Compound & Symmetry & Case & Method & Volume per atom [Å3/atom] & measured \\
\hline
monoclinic PdPtTe$_{4}$ & #12 & +0.8% biaxial strain parallel to (001) & DFT-PBEsol & 24.3 & - \\
cubic tungsten trisulphide (WS$_{3}$) & #221 & - & SevenNet-0 (machine-learned potential) & 25.3 & - \\
orthorhombic silver copper sulfide (AgCuS) & #63 & +3% biaxial strain parallel to (001) & PET-OMat-S (machine-learned potential) & 19.5 & unstrained AgCuS (Cmcm): volume 18.00 Å³/atom (diffraction) \\
orthorhombic Pb$_{3}$SnS$_{4}$ & #65 & under 6 GPa & CHGNet 0.3.0 (machine-learned potential) & 23.5 & - \\
diamond-cubic germanium & #227 & under 3 GPa & GFN1-xTB (tight binding) & 23.5 & Ge (Fd-3m) at ambient pressure: volume 22.63 Å³/atom (diffraction) \\
tetragonal barium copper sulfur fluoride (BaCuSF) & #129 & - & WC & 18.5 & - \\
cubic PdRu & #221 & - & DFT-PBE & 14.7 & - \\
triclinic AlGa$_{3}$In$_{2}$As$_{6}$ & #1 & -1.2% biaxial strain parallel to (001) & DFT (r2SCAN) & 24.1 & - \\